First-principles data

## tetragonal Rb₂LiIrCl₆ [I4/m, No. 87]
r2SCAN results
remark: doubtful
calculated band gap: 1.8 eV

## orthorhombic Rb₄AlGa₃Si₂Ge₂ [Imm2, No. 44]
HSE06 results
remark: doubtful: the k-mesh, or the interpolation on it, may be too coarse
calculated smallest direct gap: 0.578 eV

## Rb2NaLiS2 [P-4m2]
PBEsol results
elastic constant C13: 19.31 GPa
elastic constant C33: 38.64 GPa
elastic constant C44: 11.73 GPa
Poisson's ratio (Hill average): 0.280
longitudinal speed of sound in a polycrystal: 3.912 km/s
transverse speed of sound in a polycrystal: 2.163 km/s

## tetragonal ScIn₂Al [I-4m2, No. 119]
PBEsol results
elastic constant C13: 40.70 GPa
elastic constant C33: 131.4 GPa
elastic constant C44: 44.30 GPa
Poisson's ratio (Hill average): 0.238
longitudinal speed of sound in a polycrystal: 4.747 km/s
transverse speed of sound in a polycrystal: 2.782 km/s

## rhombohedral SrPdBr₆ [R-3m, No. 166]
PBEsol+DMFT results
largest lasting moment of a d shell in the paramagnet: 0.039 μB
largest instantaneous moment of a d shell: 0.992 μB

## triclinic Cu₂AlGaSTe₃ [P1, No. 1]
PET-MAD-S 1.6 (machine-learned potential) results
transverse speed of sound in a polycrystal: 2.233 km/s
elastic Debye temperature: 254.3 K

## monoclinic Zr₆C₅ [C2/m, No. 12]
r2SCAN+SOC results
formation energy: -1.0 eV per atom

## monoclinic Bi₃Tl₃Se₂STe₃ [Cm, No. 8]
PET-OMat-S (machine-learned potential) results
remark: without LO-TO splitting
highest zone-center phonon: 159 cm⁻¹

## tetragonal TaAs [I4₁md, No. 109]
HSE06 results
remark: without LO-TO splitting
highest zone-center phonon: 262 cm⁻¹
measured: highest zone-centre phonon 260.9 cm⁻¹ (non-centrosymmetric body-centred tetragonal, single crystal, 300 K, polarized Raman scattering)

## rock-salt ScN, biaxial ε∥ = -1.5%, (110) plane
r2SCAN results
volume: 11 Å³ per atom
measured: unstrained ScN (Fm-3m): volume 10.94 Å³/atom (diffraction)

## TlAlSSe [Pm]
HSE06+D3(BJ) results
electron effective mass: 0.29 electron masses

## Mn2Fe4Al3In3 [I4/mmm]
MACE-MPA-0 (machine-learned potential) results
remark: doubtful: it relaxed to a cell whose proportions differ from the given one's by over 8%
volume: 15 Å³ per atom

## cubic RbRaF₆ [Pm-3, No. 200], uniaxially strained by -1% along [001]
r2SCAN results
volume: 17 Å³ per atom

## hexagonal LaAg₂Al₃ [P6/mmm, No. 191]
PET-OMAD-S (machine-learned potential) results
shear modulus (Hill average): 45.83 GPa
Young's modulus (Hill average): 116.0 GPa
elastic constant C11: 138.5 GPa
elastic constant C12: 51.89 GPa
elastic constant C13: 47.89 GPa
elastic constant C33: 171.0 GPa

## cubic Co₇Au [Fm-3m, No. 225]
LDA results
calculated band gap: 0.0 eV

## cubic RuRhP [F-43m, No. 216]
RPA@r2SCAN results
formation energy: -0.5 eV per atom

## hexagonal TaNb₅N₆ [P-62m, No. 189]
LDA results
density of states within about 0.4 eV of the Fermi level: 0.217 states/eV per atom

## tetragonal Pb₄CdS₃Se₂ [I4mm, No. 107], biaxial ε∥ = +1.5%, (110) plane
HSE06 results
remark: without LO-TO splitting
highest zone-center phonon: 227 cm⁻¹

## monoclinic Sn₂GeSi [C2, No. 5]
LDA results
formation energy: 0.1 eV per atom

## rhombohedral K₂BaW₂O₈ [R-3m, No. 166]
HSE06 results
density: 5.094 g/cm³
mean distance to the nearest neighbour: 1.986 Å
lattice constant a: 6.134 Å
lattice constant c: 21.35 Å
mean distance from W to its 4 nearest neighbours: 1.773 Å

## monoclinic InGaAl₄Te₆ [Cm, No. 8]
PET-OMAD-S+D3(BJ) (machine-learned potential) results
volume: 29 Å³ per atom

## trigonal Pt₂Fe₇ [P-31m, No. 162]
PET-OMat-S (machine-learned potential) results
volume: 13 Å³ per atom

## Sn [Pbam]
GFN1-xTB (tight binding) results
volume: 36 Å³ per atom
measured: Sn (I41/amd): volume 27.05 Å³/atom (diffraction)

## tetragonal ZrZnGa₂ [P4/mmm, No. 123]
BEEF-vdW results
volume: 17 Å³ per atom

## orthorhombic CsRbNa₂Ti₂O₆ [Amm2, No. 38], uniaxial [100] strain of +3.6%, laterally clamped
MACE-MPA-0 (machine-learned potential) results
energy relative to the unstrained cell: 11.98 meV/atom
uniaxial stress, positive in tension: 6.383 GPa

## hexagonal SiGe [P-6m2, No. 187], under +2.4% shear between [0001] and [11-20]
LDA results
lowest optical phonon at the zone centre (negative if imaginary): 61.18 cm⁻¹

## hexagonal Cs₃AgTe [P6₃/m, No. 176], uniaxially strained by -0.5% along [0001]
r2SCAN-L results
remark: doubtful
density of states within about 0.2 eV of the Fermi level: 0.370 states/eV per atom

## Ga4BAs5 [R3m]
MACE-MPA-0 (machine-learned potential) results
remark: without LO-TO splitting
highest zone-center phonon: 426 cm⁻¹

## monoclinic RbNaZnO₂ [C2/c, No. 15], lattice parameters set to KNaZnO₂ values
DD-r2SCANH results
calculated smallest direct gap: 5.202 eV

## rhombohedral Sr₃W₂O₉ [R-3m, No. 166]
MACE-MPA-0+D3(BJ) (machine-learned potential) results
shear modulus (Hill average): 66.25 GPa
Young's modulus (Hill average): 168.6 GPa
elastic constant C11: 241.1 GPa
elastic constant C12: 82.99 GPa
elastic constant C13: 73.07 GPa
elastic constant C33: 182.0 GPa

## rhombohedral Au₃NbSe₃Te [R3m, No. 160]
MS1 results
volume: 28 Å³ per atom

## orthorhombic Pd₃Cu₅ [Cmmm, No. 65]
HSE06 results
volume: 13 Å³ per atom